When Ni2In (P63/mmc) is measured, a = 4.17, c = 5.12 Å (β, NiAs type). hexagonal Ni2In [P63/mmc] was studied in DFT (PBE), where its lattice constant a equals 4.310 Å, its lattice constant c equals 5.248 Å, its density equals 9.133 g/cm³ and its mean distance to the nearest neighbour equals 2.534 Å.

SnSSe [Cm] (+1% biaxial strain in the (001) plane) was studied in r2SCAN+D3(BJ), where its lattice constant a equals 13.93 Å, its lattice constant b equals 3.782 Å, its lattice constant c equals 8.895 Å, its density equals 5.077 g/cm³, its mean distance to the nearest neighbour equals 2.614 Å and its shortest distance from S to its first shell of neighbours equals 2.568 Å.

Within RPBE, V2RuFe [P4/mmm] (+1.6% biaxial strain in the (100) plane) is found to have a volume of 13.5 Å³/atom.

BaAl2HfO6 [P4/mmm] was studied in r2SCAN meta-GGA, where its mean electron effective mass equals 0.58 m_e.

Tm2Fe3Ge3 [Amm2] was studied in DFT (PBE), where its lattice constant a equals 5.173 Å, its lattice constant b equals 13.96 Å and its lattice constant c equals 7.414 Å.

Re2O4Cl5 [P1] (-0.75% biaxial strain in the (001) plane) was studied in r2SCAN+rVV10 (remark: doubtful), where its hole mass (harmonic mean over directions) equals 5.463 m_e.

Within r2SCAN meta-GGA, Hf2S [P63/mmc] (+1.5% biaxial strain in the (11-20) plane) is found to have a density of states within about 0.2 eV of the Fermi level of 0.406 states/eV per atom.

Within DFT-LDA, In4C2Ge [R3m] is found to have a density of states within about 0.2 eV of the Fermi level of 0.309 states/eV per atom.

SnSi3C4 [P3m1] (+3% biaxial strain in the (0001) plane) was studied in GFN1-xTB (tight binding), where its energy relative to the unstrained cell equals 30.32 meV/atom and its mean in-plane stress, positive in tension equals 13.03 GPa.

Within MACE-MPA-0 (machine-learned potential), PdNiSi2 [Pm] (remark: without LO-TO splitting) is found to have a highest zone-center phonon frequency of 366 cm-1.

TiMoS4 [P2/m] (on the lattice of WMoS4) was studied in GFN1-xTB (tight binding), where its density of states within about 0.2 eV of the Fermi level equals 0.952 states/eV per atom.

CuAuBr2 [R-3m] was studied in PET-OMat-S (machine-learned potential), where its formation energy equals -0.04 eV/atom.

Within DFT (PBE), B2 IrAl [Pm-3m] (remark: doubtful) is found to have a density of states within about 0.2 eV of the Fermi level of 0.288 states/eV per atom.

Experimentally, unstrained Sc (P63/mmc) has a highest zone-centre phonon of 230.5 cm⁻¹ (inelastic neutron scattering). Within MACE-MPA-0 (machine-learned potential), α-Sc (+2.25% biaxial strain in the (10-10) plane) (remark: without LO-TO splitting) is found to have a highest zone-center phonon frequency of 208 cm-1.

Within PBE+D3(BJ), SnNbS2Se2 [P3m1] is found to have a volume of 21.3 Å³/atom.

Sc2Hf5ZrN2 [Amm2] (-1.5% biaxial strain in the (100) plane) was studied in DFT (PBEsol), where its longest distance from Hf to its first shell of neighbours equals 2.379 Å and its strain normal to the (100) plane equals 1.105 %.